Formula, Space group, Method, Remark, Result, expt.
Fe2CuLiSe4, Fmm2, r2SCAN, -, largest atomic moment 3.43 μB; magnetisation 0.00 T; lead of parallel spins over the best other order -408 meV per magnetic atom, -
VCr2O6, P21, r2SCAN+U, -, largest atomic moment 2.12 μB; magnetisation 0.67 T; size of the spin polarisation at Fermi level 100 %; lead of parallel spins over the best other order 14 meV per magnetic atom, -
CrNiBr4, Pc, r2SCAN+U+rVV10, the magnetic order is undecided, largest atomic moment 3.57 μB; magnetisation 0.16 T; lead of parallel spins over the best other order -15 meV per magnetic atom, -
Ga2RhCo3V2, P-4m2, PBE, -, largest atomic moment 1.14 μB; magnetisation 0.46 T; size of the spin polarisation at Fermi level 99 %; lead of parallel spins over the best other order 42 meV per magnetic atom, -
FeCdF5, C2/c, r2SCAN, -, largest atomic moment 3.98 μB; magnetisation 0.00 T; lead of parallel spins over the best other order -55 meV per magnetic atom, -
elpasolite VKCs2F6, -, r2SCAN, the magnetic order is undecided, largest atomic moment 1.52 μB; magnetisation 0.13 T; lead of parallel spins over the best other order 0.0 meV per magnetic atom, -
manganic oxide, C2/c, r2SCAN+U, -, largest atomic moment 3.43 μB; magnetisation 1.76 T; lead of parallel spins over the best other order 4 meV per magnetic atom, "Mn2O3 (Pbca): ordered moment 4.2 μB (for Mn, 2 K, neutron powder diffraction)"
CrCsF4, P-1, r2SCAN+U, -, largest atomic moment 2.34 μB; magnetisation 0.33 T; lead of parallel spins over the best other order 0.0 meV per magnetic atom, -
Pb3Gd, Pm-3m, r2SCAN, -, largest atomic moment 7.18 μB; magnetisation 0.00 T; size of the spin polarisation at Fermi level 0.0 %; lead of parallel spins over the best other order -19 meV per magnetic atom, -
MnZnS2, P3m1, HSE06+D3, -, largest atomic moment 4.22 μB; magnetisation 0.00 T; lead of parallel spins over the best other order -101 meV per magnetic atom, -
NbRbCl3, P63/mmc, PBE, -, largest atomic moment 1.12 μB; magnetisation 0.00 T; lead of parallel spins over the best other order -132 meV per magnetic atom, -
CuAg3F6, P21/c, r2SCAN, -, largest atomic moment 1.06 μB; magnetisation 0.00 T; lead of parallel spins over the best other order -11 meV per magnetic atom, -
LiNbO3-type ScFeO3, R3c, r2SCAN+rVV10, -, largest atomic moment 3.75 μB; magnetisation 0.00 T; lead of parallel spins over the best other order -244 meV per magnetic atom, "ordered moment 3.71 μB (for Fe, 5 K, neutron powder diffraction)"
Ta2NiSe2S3, C2/m, r2SCAN+rVV10, -, largest atomic moment 0.84 μB; magnetisation 0.00 T; size of the spin polarisation at Fermi level 0.0 %; lead of parallel spins over the best other order -19 meV per magnetic atom, -
Au3Mg2Gd, P-3m1, r2SCAN, -, largest atomic moment 7.14 μB; magnetisation 0.73 T; size of the spin polarisation at Fermi level 21 %; lead of parallel spins over the best other order 1 meV per magnetic atom, -
VMg2O3, P-3m1, r2SCAN, -, largest atomic moment 2.11 μB; magnetisation 0.00 T; lead of parallel spins over the best other order -364 meV per magnetic atom, -
Mn3Fe2Ga, I41md, r2SCAN, -, largest atomic moment 3.56 μB; magnetisation 0.00 T; size of the spin polarisation at Fermi level 0.0 %; lead of parallel spins over the best other order -61 meV per magnetic atom, -
CoTiH5, P4/mmm, r2SCAN, -, largest atomic moment 1.42 μB; magnetisation 0.00 T; size of the spin polarisation at Fermi level 0.0 %; lead of parallel spins over the best other order -88 meV per magnetic atom, -
Fe2MnTiSb2, Pmm2, PBE, -, largest atomic moment 2.56 μB; magnetisation 0.00 T; size of the spin polarisation at Fermi level 0.0 %; lead of parallel spins over the best other order -56 meV per magnetic atom, -
vanadium(IV) oxide, Imma, r2SCAN, -, largest atomic moment 0.86 μB; magnetisation 0.35 T; size of the spin polarisation at Fermi level 100 %; lead of parallel spins over the best other order 43 meV per magnetic atom, -
LiMnO2, Pnma, r2SCAN+U+rVV10, -, largest atomic moment 3.29 μB; magnetisation 0.00 T; lead of parallel spins over the best other order -48.5 meV per magnetic atom, "LiMnO2 (Pmmn): ordered moment 3.69 μB (for Mn, 11 K, neutron powder diffraction)"
IrNiO4, Cmmm, r2SCAN+U, -, largest atomic moment 1.60 μB; magnetisation 0.00 T; size of the spin polarisation at Fermi level 0.0 %; lead of parallel spins over the best other order -11 meV per magnetic atom, -
MnTa2O6, P42/mnm, r2SCAN, -, largest atomic moment 4.13 μB; magnetisation 0.00 T; lead of parallel spins over the best other order -9 meV per magnetic atom, -
Mn3O2S, Cc, PBE, -, largest atomic moment 3.64 μB; magnetisation 0.00 T; lead of parallel spins over the best other order -392.5 meV per magnetic atom, -